First-principles data

| formula | space group | case | functional | remark | result | observed |
|---|---|---|---|---|---|---|
| YIrP | P$\bar{6}$2m | - | PBEsol | without LO-TO splitting | top optical phonon 337 cm-1 | - |
| ZnAl2S4 | P-42m | - | HSE06 | - | calculated smallest direct gap 4.117 eV | - |
| WSe3 | Pm-3m | +2.4% biaxial strain in the (001) plane, other dimensions held | PBEsol | - | mean in-plane stress, positive in tension 4.167 GPa | - |
| CdIn$_{2}$GeSbAs$_{3}$ | Cm | - | PBEsol | without LO-TO splitting | top optical phonon 248 cm-1 | - |
| LaRhAs | I4$_{1}$md | - | HISS | - | volume 21.7 Å³/atom | volume = 21.84 Å³/atom (diffraction) |
| MnP-type tungsten phosphide | - | -1% [100] uniaxial strain | PBEsol | - | volume 14.2 Å³/atom | unstrained WP (Pnma): volume = 14.39 Å³/atom (diffraction) |
| MgYCu$_{2}$ | Fm$\bar{3}$m | - | WC | - | volume 17.2 Å³/atom | - |
| BaAuSiGe2 | I4mm | - | PBEsol | - | calculated band gap 0.00 eV | - |
| Mo$_{3}$S$_{5}$Te | P3m1 | - | revTPSS | doubtful: it includes the strain energy of another functional's geometry | energy of formation -0.53 eV/atom | - |
| Sr4Au4As3P | Imm2 | -1.5% biaxial strain in the (001) plane | HSE06 | without LO-TO splitting | top optical phonon 305 cm-1 | - |
| W$_{3}$Fe | R$\bar{3}$m | - | r²SCAN | - | density of states within about 0.4 eV of the Fermi level 0.535 states/eV per atom; largest spin moment on one atom 2.517 μB | - |
| Pd2GeSi | Fm-3m | - | PBEsol | without LO-TO splitting | top optical phonon 181 cm-1 | - |
| AgScSe$_{2}$ | I$\bar{4}$2d | - | PBEsol | - | calculated band gap 1.54 eV | - |
| TaNbRu$_{4}$Ir$_{2}$ | I4/mmm | in the TaNbRu$_{4}$Ni$_{2}$ lattice | PBEsol | - | density of states within about 0.2 eV of the Fermi level 0.847 states/eV per atom | - |
| MnNa3H6 | R-3, No. 148 | -1.2% biaxial strain in the (11-20) plane | CHGNet 0.3.0 (machine-learned potential) | without LO-TO splitting | top optical phonon 2020 cm-1 | - |
| Y$_{4}$Au$_{3}$Li | P4/mmm | +2.4% biaxial strain parallel to (001), zero out-of-plane strain | r²SCAN | - | lowest optical phonon at the zone centre (negative if imaginary) 28.85 cm⁻¹ | - |
| BaRaCaSO$_{6}$ | F$\bar{4}$3m | - | r²SCAN | - | static permittivity 16.6 | - |
| PtNi$_{2}$Si$_{3}$ | P4/mmm | - | r2SCAN+rVV10 | - | density of states within about 0.2 eV of the Fermi level 0.217 states/eV per atom | - |
| HfTiZnIn | P4mm | - | HISS | - | calculated band gap 0.00 eV | - |
| TiPdIn | Cmcm | - | PBEsol+DMFT | - | largest lasting moment of a d shell in the paramagnet 0.453 μB; largest instantaneous moment of a d shell 1.685 μB; mass enhancement of the quasiparticles 1.445 | - |
| AlNb$_{2}$Mo$_{3}$ | Cmmm | - | r²SCAN | - | density 8.537 g/cm³; mean distance to the nearest neighbour 2.734 Å; lattice constant a 4.418 Å; lattice constant b 13.40 Å; lattice constant c 3.290 Å; mean distance from the Al site to its 8 nearest neighbours 2.770 Å | - |
| W4Nb2C3Si3 | P3m1 | - | PET-MAD-S 1.6 (machine-learned potential) | - | volume 12.9 Å³/atom | - |
| TlAgCd2F4Cl2 | I4mm | at 1 GPa | r²SCAN | - | lattice constant a 6.071 Å; lattice constant c 10.84 Å; density 5.684 g/cm³; mean distance to the nearest neighbour 2.355 Å; mean distance from the Ag site to its 4 nearest neighbours 2.529 Å | - |
| rutile iridium oxide | - | - | PET-OMAD-S (machine-learned potential) | - | volume 10.5 Å³/atom | volume = 10.68 Å³/atom (diffraction) |
| Mg2NbCu3 | P4/mmm | - | r2SCAN+SOC | - | energy of formation 0.01 eV/atom | - |
| Hf$_{3}$WC$_{4}$ | Pm$\bar{3}$m | - | vdW-DF-cx | - | density of states within about 0.2 eV of the Fermi level 0.301 states/eV per atom | - |
| V2Cu2C | R-3m | on the lattice of V2Pd2C | optB86b-vdW | - | density of states within about 0.2 eV of the Fermi level 0.845 states/eV per atom | - |
| A15 Nb$_{3}$Au | - | - | PET-OMAD-S (machine-learned potential) | - | Poisson's ratio (Hill average) 0.359; longitudinal speed of sound in a polycrystal 4.700 km/s; transverse speed of sound in a polycrystal 2.201 km/s; elastic Debye temperature 285.2 K | Debye temperature = 280 K (A15, calorimetric) |
| In$_{3}$Ga$_{2}$AlP$_{6}$ | C222 | - | PBEsol | - | bulk modulus 75 GPa | - |
| GeSi$_{5}$N$_{8}$ | F$\bar{4}$3m | -0.8% [111] uniaxial strain | GAM | - | calculated smallest direct gap 3.659 eV | - |
| Lu$_{2}$Sc$_{3}$AgSe$_{8}$ | R3m | - | r²SCAN | - | hole mass (harmonic mean over directions) 0.728 m_e | - |
| Ba3Br5Cl | Amm2 | - | r²SCAN | - | highest zone-centre vibration of the computed cell 145.1 cm⁻¹; energy of mixing from BaBr2 and BaCl2 in the P-62m structure 20.73 meV/atom | - |